VN (Fm-3m): calculated and measured properties

Debye temperature: calculated: DFT-PBE 817.4 K; DFT-PBEsol 852.5 K; MACE-MPA-0 (machine-learned potential) 630.8 K; CHGNet 0.3.0 (machine-learned potential) 232.8 K; DFT (LDA) 883.5 K; DFT-r2SCAN 858.1 K | experiment: 527 K (NaCl type, 298 K, diffraction, X-ray Debye-Waller factors); 420 K (B1, calorimetric, computed per mole of metal atoms, not per mole of all atoms, low-temperature specific heat)
Volume: calculated: DFT-PBEsol 8.446 Å³/atom; DFT-PBE 8.735 Å³/atom; CHGNet 0.3.0 (machine-learned potential) 8.782 Å³/atom; LAK 8.895 Å³/atom; r2SCAN+rVV10 8.638 Å³/atom; PBEsol+U 8.519 Å³/atom; GFN1-xTB (tight binding) 8.273 Å³/atom; MACE-MPA-0 (machine-learned potential) 8.425 Å³/atom; PET-MAD-S 1.6 (machine-learned potential) 8.648 Å³/atom; RPBE 8.937 Å³/atom; DFT-r2SCAN 8.612 Å³/atom; DFT (LDA) 8.265 Å³/atom | experiment: 8.77 Å³/atom (diffraction)
Density: calculated: DFT-PBEsol 6.386 g/cm³; DFT (LDA) 6.51 g/cm³ | experiment: 6.11 g/cm³ (cubic)
Formation energy: calculated: DFT-r2SCAN -1.162 eV/atom; DFT-PBE -1.052 eV/atom; LAK -1.084 eV/atom; DFT-PBEsol -1.166 eV/atom | experiment: -218 kJ/mol, or -1.13 eV/atom (formation enthalpy, face centred cubic)
Lattice constant a: calculated: DFT-PBEsol 4.073 Å; DFT (LDA) 4.044 Å | experiment: 4.14 Å (fcc, 298 K); 4.137 Å (fcc)